Simulation summary

Formula & Symmetry & Case & Theory & Remark & Result & experiment \\
\hline
orthorhombic V$_3$Mo & Immm, No. 71 & - & GGA-PBEsol & - & lattice constant a 3.004 Å; unit cell dimension b 4.256 Å; lattice parameter c 8.453 Å; density 7.644 g/cm³; nearest-neighbor distance averaged over all atoms 2.574 Å & - \\
rhombohedral Ag$_2$PtF$_6$ & R$\bar{3}$, No. 148 & shear strain of +2.25% between the [1$\bar{1}$00] and [0001] directions & DD-r²SCANH & - & calculated direct band gap 6.223 eV & - \\
tetragonal Ni$_4$AuAl$_3$ & P4/mmm, No. 123 & - & LDA & - & average volume per atom 11.9 A^3/atom & - \\
CoCu & Amm2 & - & GGA-PBEsol & - & average volume per atom 10.9 A^3/atom & - \\
CsCl-type CoSi & Pm-3m & -0.75% biaxial strain in the (001) plane & r²SCAN & without LO-TO splitting & highest-frequency Γ mode without LO–TO splitting 299 cm^-1 & unstrained CoSi (B20 cubic, P213): highest zone-centre phonon 423.4 cm⁻¹ (single crystal, 40 K, inelastic neutron scattering) \\
CuGaSTe & I212121 & - & SevenNet-l3i5 (machine-learned potential) & - & average volume per atom 23.4 A^3/atom & - \\
rhombohedral In$_4$NAs$_2$P & R3m, No. 160 & - & r²SCAN & - & lowest zone-centre optic mode frequency (negative when imaginary) 35.17 cm^-1 & - \\
orthorhombic Co$_4$GaAlSn$_2$ & Pmmm, No. 47 & - & HSE & - & magnetic moment 0.45 μB/atom & - \\
orthorhombic ScAlN$_2$ & Pmmn, No. 59 & uniaxial strain ε = +1.5% along [100] & GGA-PBEsol & - & average volume per atom 9.9 A^3/atom & - \\
tetragonal SrGa$_3$Al & I4mm, No. 107 & - & GGA-PBEsol & - & E$_f$ -0.39 eV atom⁻¹ & - \\
orthorhombic Al$_4$NP$_3$ & Amm2, No. 38 & P = 4 GPa & HSE & - & calculated direct band gap 0.449 eV & - \\
tetragonal MgAg$_2$SiSe$_4$ & I$\bar{4}$2m, No. 121 & - & GGA-PBEsol & doubtful & harmonic mean of the directional hole effective masses 0.278 m_e & - \\
hexagonal ScV$_3$B$_8$ & P6/mmm, No. 191 & - & LDA+SOC & - & mean density of states in a window of roughly ±0.4 eV centred on E$_F$ 0.310 states/eV per atom & - \\
orthorhombic Sr$_4$SiGeO$_8$ & F222, No. 22 & - & rigid-ion Morse (force field) & - & lowest zone-centre optic mode frequency (negative when imaginary) 50.50 cm^-1 & - \\
2H-tin disulfide & - & -4.5% equibiaxial strain in (0001), other strain components zero & DD-r²SCANH & - & calculated band gap E$_g$ 2.38 eV & unstrained SnS2 (P-3m1): band gap 2.14 eV (300 K, optical absorption) \\
rhombohedral Cd$_4$Zn$_3$S$_6$Se & R3m, No. 160 & - & Stillinger-Weber (force field) & without LO-TO splitting & highest-frequency Γ mode without LO–TO splitting 445 cm^-1 & - \\
Ca5AsP7 & Cm & - & GGA-PBEsol & without LO-TO splitting & highest-frequency Γ mode without LO–TO splitting 462 cm^-1 & - \\
trigonal zinc sulfide & P3m1, No. 156 & (0001) biaxial strain, ε = +2.4% & r²SCAN & - & ΔE vs. the undeformed cell 10.89 meV/atom; average in-plane stress (σ$_{xx}$ + σ$_{yy}$)/2 (tensile > 0) 3.592 GPa & - \\
rhombohedral silver hexafluoroantimonate & R$\bar{3}$, No. 148 & P = 3 GPa & PET-MAD-S 1.6 (machine-learned potential) & without LO-TO splitting & highest-frequency Γ mode without LO–TO splitting 644 cm^-1 & - \\
orthorhombic BeZn$_4$SeTe$_4$ & Imm2, No. 44 & (100) biaxial strain, ε = +0.5% & r²SCAN & - & distance from Zn to its farthest first-shell neighbor 2.638 Å; ε$_{zz}$ (z normal to the (100) plane) -0.321 % & - \\
cubic TiAg$_2$In & F$\bar{4}$3m, No. 216 & - & RPA@r²SCAN & - & E$_f$ 0.00 eV atom⁻¹ & - \\
hexagonal Ti$_3$Rh$_2$CoAl$_3$ & P$\bar{6}$2m, No. 189 & - & r²SCAN & - & lowest zone-centre optic mode frequency (negative when imaginary) 120.0 cm^-1 & - \\
zinc-blende magnesium selenide & - & (110) biaxial strain, ε = -1.5% & GGA-PBEsol & - & average volume per atom 25.8 A^3/atom & - \\
orthorhombic zirconium germanate & Cmmm, No. 65 & - & SG4 & without LO-TO splitting & highest-frequency Γ mode without LO–TO splitting 781 cm^-1 & ZrGeO4 (I41/a): highest zone-centre phonon 802 cm⁻¹ (powder, Raman spectroscopy) \\